HSE06 with spin–orbit coupling run on Au2TeS (space group Cm), electrons finished: Seebeck coefficient at 300 K and a carrier concentration of 1e+18 cm⁻³ = -21 uV/K, Seebeck coefficient at 300 K and a carrier concentration of 1e+19 cm⁻³ = -35 uV/K, Seebeck coefficient at 300 K and a carrier concentration of 1e+20 cm⁻³ = -65 uV/K, Seebeck coefficient at 300 K and a carrier concentration of 1e+21 cm⁻³ = -18 uV/K
r²SCAN run on Mo5As4 (space group I4/m) finished: dν/dP of the highest-wavenumber mode = 3.1 cm-1/GPa, −∂ln ν/∂ln V for the topmost phonon mode = 1.52, minimum mode Grüneisen parameter for frequencies at or above 50 cm-1 = 0.1, bulk modulus of elasticity = 161 GPa
r²SCAN run on Nb2MgBa3O9 (space group P-3m1) finished: vibrational Helmholtz energy A_vib at 50 K = 58 meV/atom, vibrational Helmholtz energy A_vib at 100 K = 56 meV/atom, vibrational Helmholtz energy A_vib at 200 K = 45 meV/atom, vibrational Helmholtz energy A_vib at 298 K = 25 meV/atom, vibrational Helmholtz energy A_vib at 600 K = -72 meV/atom, vibrational Helmholtz energy A_vib at 1000 K = -257 meV/atom
r²SCAN run on TaN (space group P-62m) finished: dν/dP of the highest-wavenumber mode = 3.9 cm-1/GPa, −∂ln ν/∂ln V for the topmost phonon mode = 1.85, minimum mode Grüneisen parameter for frequencies at or above 50 cm-1 = 1.0, bulk modulus of elasticity = 326 GPa; vs experiment: bulk modulus = 288 GPa (powder, synchrotron X-ray diffraction in a diamond anvil cell)